Measurements on K0.5Bi0.5TiO3 (alloy, P4mm) find an optical gap of 3.01 eV (ceramic, direct-gap Tauc plot, UV-visible Tauc plot). Measurements on K0.5Bi0.5TiO3 (alloy, tetragonal, P4mm) find a density of 5.77 g/cm³ (ceramic, 298 K, X-ray density, powder XRD Rietveld).
Task: estimate the DFT-HSE06 result for monoclinic Bi1 K1 O6 Ti2 (C2/m).
Answer: theoretical direct gap Eg^dir 3.35 eV and mass density 4.32 g cm⁻³

Q: What does DFT-HSE06 give for rhombohedral Li1 Mo1 Nb1 O6 (R3)?
A: The theoretical direct gap Eg^dir is 4.15 eV.

Measurements on CdO (Fm-3m) find a smallest direct gap of 2.3 eV (approximate).
Q: What does DFT-r2SCAN give for tetragonal cadmium oxide (P42/mnm)?
A: The theoretical direct gap Eg^dir is 0.17 eV.

Experimentally, CsCl (CsCl type, Pm-3m) has a band gap of 8.3 eV (mostly low-temperature values).
Task: estimate the rev-vdW-DF2 result for rocksalt cesium chloride.
Answer: theoretical direct gap Eg^dir 4.79 eV

Q: What does DFT-HSE06 give for SrMn2Bi2 (P-3m1)?
A: The theoretical direct gap Eg^dir is 1.02 eV.

Task: estimate the DFT-HSE06 result for Cs2ThBr6 (P-3m1).
Answer: theoretical direct gap Eg^dir 5.26 eV

Q: What does DFT-HSE06 give for OsAsTe (P21/c)?
A: The theoretical direct gap Eg^dir is 2.20 eV.

Q: What does DFT-HSE06 give for rhombohedral Pd2 S3 Tl1 (R-3m)?
A: The theoretical direct gap Eg^dir is 1.67 eV.

In experiments on HgTe (F-43m), the band gap is 0 eV (a semimetal, at an unstated temperature).
Task: estimate the DFT-HSE06 result for cinnabar mercury telluride.
Answer: theoretical direct gap Eg^dir 1.27 eV

Task: estimate the DFT-HSE06 result for hexagonal Ca4 Cu3 In2 P5 (P-6m2).
Answer: theoretical direct gap Eg^dir 1.14 eV, mass density 4.20 g cm⁻³ and energy above the lowest-energy combination of other phases -1 meV/atom

Task: estimate the DFT-r2SCAN result for orthorhombic In1 La1 S4 Si1 (Pna21).
Answer: theoretical direct gap Eg^dir 2.51 eV

Q: What does DFT-HSE06 give for alpha-sodium tetraborate?
A: The theoretical direct gap Eg^dir is 6.55 eV.

Q: What does r²SCAN+rVV10 give for tetragonal B2 Be1 Te4 (I-4)?
A: The theoretical direct gap Eg^dir is 1.69 eV.

Q: What does DFT-HSE06 give for orthorhombic Al1 As1 Be2 Se2 (Pmn21)?
A: The theoretical direct gap Eg^dir is 2.02 eV.

As measured, LiYF4 (I41/a) has an optical gap of 10.7 eV (single crystal, reflection spectra).
Q: What does DFT-HSE06 give for tetragonal YLF (P4/nbm)?
A: The theoretical direct gap Eg^dir is 9.75 eV.

Q: What does DFT-HSE06 give for monoclinic Br1 Cl1 In2 Te2 (Pm)?
A: The theoretical direct gap Eg^dir is 2.42 eV.

Q: What does DFT-HSE06 give for rhombohedral As2 Ge1 Te4 (R-3m)?
A: The theoretical direct gap Eg^dir is 0.67 eV.

Task: estimate the DFT-HSE06 result for trigonal Al1 C1 Lu1 O1 (P3m1).
Answer: theoretical direct gap Eg^dir 3.25 eV

Task: estimate the DFT-HSE06 result for AgTaO3 (R-3c).
Answer: theoretical direct gap Eg^dir 3.50 eV

Task: estimate the DFT-HSE06 result for hexagonal Au1 Li10 N3 (P-6m2).
Answer: theoretical direct gap Eg^dir 0.92 eV

Q: What does DFT-HSE06 give for elpasolite CLLC?
A: The theoretical direct gap Eg^dir is 6.32 eV.

Task: estimate the DFT-HSE06 result for monoclinic Bi1 Br6 Cs2 Tl1 (P21/c).
Answer: theoretical direct gap Eg^dir 2.58 eV

Task: estimate the DFT-HSE06 result for SrPbTi2O6 (Pmc21).
Answer: theoretical direct gap Eg^dir 3.81 eV

Q: What does DFT-HSE06 give for orthorhombic O13 P4 Y2 (C2221)?
A: The theoretical direct gap Eg^dir is 7.61 eV.

Q: What does DFT-HSE06 give for K3AsO4 (Pnma)?
A: The theoretical direct gap Eg^dir is 5.40 eV.

Experiment gives KPO3 (phase not stated) a density of 2.39 g/cm³.
Task: estimate the DFT-HSE06 result for rhombohedral potassium metaphosphate (R3m).
Answer: theoretical direct gap Eg^dir 5.23 eV, mass density 2.15 g cm⁻³ and energy above the lowest-energy combination of other phases 296 meV/atom

Task: estimate the r²SCAN+rVV10 result for monoclinic beryllium fluoride (Cc).
Answer: theoretical direct gap Eg^dir 9.16 eV

Q: What does DFT-HSE06 give for tetragonal barium imide (P4/nmm)?
A: The theoretical direct gap Eg^dir is 2.54 eV.

Task: estimate the DFT-HSE06 result for monoclinic cadmium thiocyanate (Pm).
Answer: theoretical direct gap Eg^dir 4.15 eV

Q: What does DFT-HSE06 give for orthorhombic Cu1 K1 S3 Ti1 (Cmcm)?
A: The theoretical direct gap Eg^dir is 0.59 eV.

Task: estimate the DFT-HSE06 result for Na2UO4 (Cmmm).
Answer: theoretical direct gap Eg^dir 4.01 eV

Q: What does DFT-HSE06 give for orthorhombic Cs2 Pb1 Se2 (Ibam)?
A: The theoretical direct gap Eg^dir is 2.22 eV.